LDA run on ordered In0.5Ga0.5S in P21/m, +2.4% equibiaxial strain in (010), other strain components zero finished: computed band gap Eg = 0.61 eV
HISS+SOC run on Ag3Te in Pm-3m finished: computed band gap Eg = 0.00 eV
PBEsol run on NaZnP in P63/mmc finished: computed band gap Eg = 1.11 eV
HSE12s run on ZrNbGa in I4/mmm finished: computed band gap Eg = 0.00 eV
HISS run on KScTe2 in R-3m finished: computed band gap Eg = 1.95 eV
PBEsol+DMFT run on CaCo2SiSb in I4mm finished: computed band gap Eg = 0.00 eV
PBEsol run on ZrPSe in Immm finished: computed band gap Eg = 0.00 eV
HISS run on Ge3C in R3m, -2.25% [11-20] uniaxial strain finished: computed band gap Eg = 0.00 eV
DD-RSH-CAM+SOC run on AgInSnO4 in I-4 finished: computed band gap Eg = 3.17 eV
rVV10 run on Sr2Zr3O8 in C2/m finished: computed band gap Eg = 3.95 eV
optB88-vdW run on AgCu3O2 in P2 finished: computed band gap Eg = 0.41 eV
HISS+SOC run on BaSbO3 in R-3 finished: computed band gap Eg = 2.18 eV; vs expt.: BaSbO3 (breathing-distorted cubic perovskite, Fm-3m): smallest direct gap = 2.54 eV (powder, 300 K, diffuse reflectance spectroscopy)
HSE06 run on RbK2InCl4 in P2/m, +1.5% equibiaxial strain in (001), other strain components zero finished: computed band gap Eg = 4.34 eV
HSE06 run on PbPO2Br in I4mm finished: computed band gap Eg = 1.46 eV
QSGW run on Li2H6PtO6 in P-3 finished: computed band gap Eg = 6.57 eV
HSE03 run on TiNi2Al3 in P-3m1 finished: computed band gap Eg = 0.00 eV
r²SCAN+SOC run on Cu2ZrP2 in P-3m1, uniaxial strain ∥ [0001]: +4.5%, transverse dimensions constant finished: computed band gap Eg = 0.00 eV
DD-RSH-CAM run on BeHgS2 in P-4m2, -0.75% [001] uniaxial strain finished: computed band gap Eg = 2.32 eV
r2SCAN run on V6RhSi in Pm-3 finished: computed band gap Eg = 0.00 eV
vdW-DF3-opt2 run on TiNi2As2 in P-3m1 finished: computed band gap Eg = 0.00 eV
PBEsol run on MgY3C in Pm-3m, uniaxial strain ∥ [110]: +3%, transverse dimensions constant finished: computed band gap Eg = 0.00 eV
r²SCAN+rVV10 run on GePtS2Se2 in Imm2 finished: computed band gap Eg = 0.55 eV
r²SCAN+rVV10 run on Sr2TaNO3 in Cmcm, -1.2% biaxial strain parallel to (010) finished: computed band gap Eg = 1.32 eV
HSE06 run on ScAuGe in F-43m, +1.6% [111] uniaxial strain finished: computed band gap Eg = 0.43 eV
HSE06+D3(BJ) run on moncheite (platinum ditelluride) finished: computed band gap Eg = 0.00 eV; vs expt.: PtTe2 (layered 1T, P-3m1): band gap = 0.5 eV (monolayer, scanning tunneling spectroscopy)
HSE12 run on Hf2AlO in P63/mmc, on the lattice of Ti2AlO finished: computed band gap Eg = 0.00 eV
HSE06 run on SnSeTe in P-3m1, -1.5% biaxial strain in the (0001) plane finished: computed band gap Eg = 0.00 eV
HSE06 run on HfZrNbTe6 in P3m1, +1.6% biaxial strain parallel to (0001) finished: computed band gap Eg = 0.00 eV
vdW-DF2 run on Sr2Ag3In in Cm, at 1 GPa finished: computed band gap Eg = 0.00 eV
HSEsol+SOC run on ZnPbAsSb in Cc finished: computed band gap Eg = 0.00 eV
LDA (VWN) run on TaTi3C2N2 in P-6m2 finished: computed band gap Eg = 0.00 eV
OFR2 run on Sr2ScWS3O3 in Cm (remark: doubtful: a missing or small moment may come from starting with too little spin, or none) finished: computed band gap Eg = 0.00 eV